At the r2SCAN+rVV10 level, a (1 1 0) slab of B2 PtSc (Pm-3m) shows a work function of 3.74 eV.
At the r2SCAN+rVV10 level, a (0 1 0) slab of As<sub>4</sub>La<sub>5</sub>Te (Immm) shows a work function of 3.15 eV.
At the r2SCAN level, a (1 1 3) slab of Pd<sub>5</sub>PtSi (palladium platinum silicide) (P4/mmm) shows a work function of 5.01 eV.
According to r2SCAN, the (14-50) surface of Mn4Co3 (R-3) has a work function of 4.48 eV.
According to r2SCAN, the (110) surface of Ta2Ru (I4/mmm) has a work function of 4.49 eV.
At the r2SCAN level, the (10-12) surface of hcp Sc (P63/mmc) shows a work function of 2.99 eV. As measured, Sc (P63/mmc) has a work function of 3.5 eV.
At the r2SCAN level, a (10-14) slab of ThZrC<sub>2</sub> (thorium zirconium carbide) (R-3m) shows a work function of 3.22 eV.
At the r2SCAN+rVV10 level, the (001) surface of Pt2Si (I4/mmm) shows a work function of 5.11 eV. In experiments on Pt2Si (I4/mmm), the work function is 5.6 eV (approximate mid-value of reported values).
According to r2SCAN, a (0 0 1) slab of SrCaInN (strontium calcium indium nitride) (Cmcm) has a work function of 3.18 eV.
At the r2SCAN level, a (11-22) slab of Sc-Pb compound Sc<sub>5</sub>Pb<sub>3</sub> (P6<sub>3</sub>/mcm) shows a work function of 3.67 eV.
According to r2SCAN, a (2 3 1) slab of Co-Ir compound Co<sub>4</sub>Ir (I4/m) has a work function of 4.82 eV.
At the r2SCAN level, the (110) surface of Co2InSn (Fm-3m) shows a work function of 4.43 eV.
At the r2SCAN level, the (111) surface of ScRh4Si2 (Pnma) shows a work function of 4.03 eV.
At the r2SCAN+rVV10 level, the (01-11) surface of U2C2Se (P-3m1) shows a work function of 3.73 eV.
At the PBEsol level, the (111) surface of TaNi6Ga (P4/mmm) (no spin) shows a work function of 4.78 eV.
At the r2SCAN level, a (1 0 0) slab of Lu-Ni-Ga compound Lu<sub>3</sub>Ni<sub>2</sub>Ga<sub>4</sub> (Pnma) (spin polarisation off) shows a work function of 3.29 eV.